Simulation summary

CrSeCl [P-3m1] by r2SCAN+rVV10 => E_f -1.19 eV atom⁻¹
KAuCl4 [I4/mcm] by GGA-PBE => E_f -0.95 eV atom⁻¹ [experimental value: KAuCl4 (P21/c): formation enthalpy -609 kJ/mol (isoperibol solution calorimetry)]
Na2MgO2 [P-3m1] by GGA-PBE => E_f -1.59 eV atom⁻¹
B6P [R-3m] by GGA-PBE => E_f -0.30 eV atom⁻¹ [experimental value: formation enthalpy -129.7 kJ/mol (298 K, from white phosphorus; uncertainty up to 25 kcal/mol; assumed Debye temperature used, vapour equilibrium)]
Pa2Mo2O11 [R-3m] by r²SCAN => E_f -2.88 eV atom⁻¹
MgBeSi2N4 [I-4] by GGA-PBE => E_f -1.08 eV atom⁻¹
Hg4MnSe5 [R3m] by r2SCAN+rVV10 => E_f -0.36 eV atom⁻¹
BaPb3 [Pm-3m] by r²SCAN => E_f -0.46 eV atom⁻¹ [experimental value: BaPb3 (R-3m): formation enthalpy -176 kJ/mol, or -0.456 eV/atom]
NaAg2TaO4 [C2/c] by GGA-PBE => E_f -1.67 eV atom⁻¹
LiNi4ZnGe2 [P4/mmm] by r²SCAN => E_f -0.27 eV atom⁻¹
CuMoCl4 [Cmcm] by r2SCAN+U+rVV10 => E_f -1.01 eV atom⁻¹
LaCo2B3 [I4/mmm] by r²SCAN => E_f -0.17 eV atom⁻¹